Computed values

Calculations on Cd2SnSe2Te [I4/mmm, No. 139] with MACE-MPA-0 (machine-learned potential) (remark: without LO-TO splitting) yield a maximum zone-center phonon frequency (no LO-TO splitting) of 147 cm-1.
Calculations on B2 WMo (biaxial ε∥ = -0.75%, (001) plane) with PET-MAD-S 1.6 (machine-learned potential) (remark: without LO-TO splitting) yield a maximum zone-center phonon frequency (no LO-TO splitting) of 181 cm-1.
Calculations on a 2D sheet of C (carbon) (uniaxial ΔL/L0 = +2.4% along the in-plane direction orthogonal to a shortest lattice vector) with PET-OMAD-S (machine-learned potential) (remark: without LO-TO splitting) yield a maximum zone-center phonon frequency (no LO-TO splitting) of 1536 cm-1.
In experiments on unstrained Si (diamond cubic, Fd-3m), the highest zone-centre phonon is 520 cm⁻¹ (single crystal, micro-Raman). With spline MEAM (force field), we obtain for R8 Si [R-3] (+1% biaxial strain in the (0001) plane) (remark: doubtful: this method may have relaxed the cell to another structure than the given one; without LO-TO splitting) a maximum zone-center phonon frequency (no LO-TO splitting) of 553 cm-1.
With SevenNet-l3i5 (machine-learned potential), we obtain for Mg2MnZnO4 [P4mm] (remark: not the ground state; without LO-TO splitting) a maximum zone-center phonon frequency (no LO-TO splitting) of 502 cm-1.
Calculations on rock-salt TiN [Fm-3m] with r2SCAN (remark: without LO-TO splitting) yield a maximum zone-center phonon frequency (no LO-TO splitting) of 520 cm-1.
When SiHfO4 (I41/amd) is measured, the highest zone-centre phonon is 1022 cm⁻¹ (powder, Raman spectroscopy). With PBEsol, we obtain for SiHfO4 [Cmmm, No. 65] (remark: without LO-TO splitting) a maximum zone-center phonon frequency (no LO-TO splitting) of 853 cm-1.
With PW91, we obtain for Ni3B [R-3c] (remark: without LO-TO splitting) a maximum zone-center phonon frequency (no LO-TO splitting) of 663 cm-1.